Simulation summary

Compound, Space group, Case, Theory, Remark, Result, measured
C5N4, R3c, -, HSE06+BSE, -, lowest direct exciton binding energy 3.291 eV; energy at which optical absorption first reaches 10 per micrometre 5.339 eV; reflectivity at 589 nm 6.237 %; refractive index at 589 nm 1.666, -
SnPtS4, P-4m2, "+3% uniaxial strain along [001], other dimensions held", DFT-HSE06, -, computed VBM–CBM gap 2.28 eV, -
TaVN2, P-3m1, -, MACE-MPA-0 (machine-learned potential), -, elastic stiffness c44 104.6 GPa; Voigt-Reuss-Hill Poisson ratio ν_VRH 0.322; longitudinal wave velocity of the polycrystalline aggregate 6.661 km/s; transverse wave speed cT in a polycrystalline solid 3.417 km/s; Debye temperature from elastic wave velocities 529.7 K, -
BaSrIn4O8, P-31m, -, SevenNet-l3i5 (machine-learned potential), without LO-TO splitting, highest-frequency Γ mode without LO–TO splitting 723 cm-1, -
La6Bi3PTe2, C2/m, -, MS-PBEl, -, DOS near EF (about ±0.4 eV) 0.365 states/eV per atom, -
MgAl2Se4, Ima2, Ima2 order, BEEF-vdW, -, volume 26.0 Å3/atom, -
Ru4O5, Cmcm, -, DFT-PBEsol, -, lowest zone-center optical phonon frequency (negative if imaginary) -162.4 cm-1, -
Li3TaO4, Pmn21, at 5 GPa, DFT (LDA), -, computed smallest direct gap 4.034 eV, "Li3TaO4 (alloy, Fm-3m) at ambient pressure: smallest direct gap = 4.95 eV (diffuse reflectance)"
AuHg2AlS4, I-42m, on the lattice of AgHg2AlS4, DFT-r2SCAN, -, computed VBM–CBM gap 0.24 eV, -
BaGe7P12, R-3, "+2% biaxial strain in the (0001) plane, other dimensions held", TASK, -, computed smallest direct gap 1.660 eV, -
AgCu2PTe4, I-42m, -, DFT-PBEsol, without LO-TO splitting, highest-frequency Γ mode without LO–TO splitting 299 cm-1, -
La2LuAlO6, I4/m, -, DFT-PBEsol, -, volume 12.5 Å3/atom, -